Calculated properties

compound	space group	case	method	theoretical energy gap [eV]	experiment
Al2BP3	P3m1	-0.8% biaxial strain in the (0001) plane	MS2	1.2	-
Ca$_4$S$_3$O	Pm$\bar{3}$m	-	LDA	2.1	-
CaCd$_2$As$_2$	P$\bar{3}$m1	in the CaCd$_2$P$_2$ lattice	PBE	0.4	-
Pt	Fm$\bar{3}$m	under 6 GPa pressure	PBEsol	0.0	Pt (Fm-3m) at ambient pressure: band gap = 0 eV (a metal, no gap)
zincblende GaP	-	under 1 GPa pressure	GLLB-SC	2.5	GaP (zincblende, F-43m) at ambient pressure: band gap = 2.25 eV (300 K)
PtCd	P4/mmm	-	LDA	0.0	-
LaIn$_3$	Pm$\bar{3}$m	uniaxial strain ∥ [110]: +1.5%	revPBE	0.0	unstrained LaIn3 (AuCu3 type, Pm-3m): band gap = 0 eV (a metal, no gap)
LiAlSi	F-43m	-	LDA	0.0	-
CaGa	Cmcm	in the CaSi lattice	BLYP	0.0	-
TlBiS$_2$	R$\bar{3}$m	-	r2SCAN	0.7	band gap = 0.4 eV
Al$_2$InN$_3$	P$\bar{3}$m1	-	GW (G₀W₀@PBE)	3.5	-
rocksalt CaSe	-	+2% isotropic strain within the (001) plane	PBE+D3	2.3	unstrained CaSe (NaCl type, Fm-3m): band gap = 3.85 eV (single crystal, 2 K, indirect, X conduction band to Gamma valence band)
In$_2$AlP$_2$As	I$\bar{4}$m2	-	LDA	0.9	-
AlSb	F$\bar{4}$3m	-	GW (G₀W₀@LDA)	1.6	band gap = 1.6 eV (sphalerite, 298 K)
cubic CsSrCl$_3$	-	-	HSE06@PBE	6.3	-
rocksalt CsF	Fm$\bar{3}$m	under 4 GPa pressure	HSE06@PBE	7.5	CsF (Fm-3m) at ambient pressure: band gap = 10.0 eV
ordered Hf$_{0.75}$Zr$_{0.25}$N	Pm$\bar{3}$m	-	PBE	0.0	-
antifluorite Li2Se	Fm-3m	+2% uniaxial strain along [111], other dimensions held	HSE06@PBE	3.8	-
zincblende CdSe	F$\bar{4}$3m	under 1.5 GPa pressure	HSE06	1.3	CdSe (zincblende, F-43m) at ambient pressure: band gap = 1.7 eV (300 K)
rocksalt NaCl	Fm$\bar{3}$m	-	HSE06	6.5	band gap = 8.8 eV (single crystal, approximate, from Wannier-Mott exciton series limit)
MgZn$_2$Se$_3$	I$\bar{4}$m2	in the MgZn$_2$S$_3$ lattice	WC	2.3	-
wurtzite BN	-	under 4 GPa pressure	PBEsol	4.9	BN (phase not stated) at ambient pressure: band gap = 6.4 eV (300 K, indirect)
rhombohedral Sb	R-3m	-1% biaxial strain in the (10-10) plane	PBE	0.0	unstrained Sb (amorphous): band gap = 0.1 eV
AlBNP	R3m	-	r²SCAN+D3(BJ)	1.1	-
Mg$_2$ZnO$_3$	I4/mmm	-	PBE	2.4	-
AlPO4	I-4	-	HSE06@PBE	7.6	AlPO4 (phase not stated): optical gap = 8.1 eV
Cs$_2$TeI$_6$	Fm$\bar{3}$m	-	PBE	1.4	optical gap = 1.59 eV (UV-vis reflectance)
B$_2$AsSb	R3m	-	GW (G₀W₀@PBE)	1.1	-
ZrTa$_2$C$_3$	P$\bar{3}$m1	-	LDA	0.0	-
LaPt$_5$	P6/mmm	-	AM05	0.0	band gap = 0 eV (CaCu5 type, a metal, no gap)
CuAu-type In$_{0.5}$Ga$_{0.5}$P	-	-	HSE06@PBE	1.7	In0.5Ga0.5P (alloy, F-43m): band gap = 1.85 eV (direct)
rocksalt ZrC	-	sheared by +2.25% between the [110] and [001] axes	PBE	0.0	-